DFT results

Task: estimate the r2SCAN-L result for BaAg2SiS2Te2 (C2) (remark: doubtful: it includes the strain energy of another functional's geometry).
Answer: formation energy -0.80 eV per atom

Q: What does BLYP give for PtNi2Si4 (R-3m) (at p = 3 GPa)?
A: The density of states within about 0.2 eV of the Fermi level is 0.297 states/eV per atom.

Task: estimate the DFT (PBEsol) result for ordered AuIn0.2Al0.8 (P4/mmm).
Answer: volume 17.0 Å³ per atom

Q: What does DFT (r2SCAN) give for cubic Na3Sb (Fm-3m)?
A: The theoretical band gap is 1.20 eV.
Experiment gives Na3Sb (hexagonal, P63/mmc) a band gap of 1.1 eV (n-type photocathode).

Task: estimate the DFT (r2SCAN) result for RbBaSrO6Br (R3m) (remark: without LO-TO splitting).
Answer: highest zone-center phonon frequency 629 cm⁻¹

Q: What does DFT (r2SCAN) give for ordered LaNi4Si0.5Ge0.5 (Immm)?
A: The formation energy is -0.46 eV per atom.

Task: estimate the rSCAN result for InGeSb (P6_3mc).
Answer: density of states within about 0.2 eV of the Fermi level 0.400 states/eV per atom

Task: estimate the DFT (PBEsol) result for InGa5Bi6 (P3m1) (at p = 2 GPa) (remark: doubtful: differences from other cells or methods may come from unequal k-meshes, smearings or other settings; without LO-TO splitting).
Answer: highest zone-center phonon frequency 187 cm⁻¹

Task: estimate the PBEsol+SOC result for TaW4Ru (Cmm2).
Answer: density of states within about 0.2 eV of the Fermi level 0.829 states/eV per atom

Task: estimate the DFT (r2SCAN) result for Sn3PO4F3 (R3).
Answer: formation energy -2.17 eV per atom

Q: What does SevenNet-l3i5 (machine-learned potential) give for LaSc3 (P-6m2)?
A: The lowest optical phonon at the zone centre (negative if imaginary) is 36.27 cm⁻¹.

Task: estimate the MS2 result for TaRh (P4/mmm).
Answer: theoretical band gap 0.00 eV
Experiment gives TaRh (phase not stated) a band gap of 0 eV (a metal, no gap).

Q: What does DFT (PBEsol) give for BaCaC2O6 (P21/m)?
A: The volume is 13.1 Å³ per atom.
As measured, BaCaC2O6 (P21/m) has a volume of 13.32 Å³/atom (diffraction).

Task: estimate the DFT-LDA result for Nb2WMo (F-43m).
Answer: density of states within about 0.2 eV of the Fermi level 0.591 states/eV per atom and mean Fermi velocity 8.186 10⁵ m/s

Task: estimate the DFT (PBEsol) result for Sc2InAlN4 (P2/m) (remark: doubtful).
Answer: hole mass (harmonic mean over directions) 0.841 m_e

Task: estimate the hybrid DFT (HSE06) result for Mg3SSe2 (P3m1).
Answer: mean electron effective mass 0.23 electron masses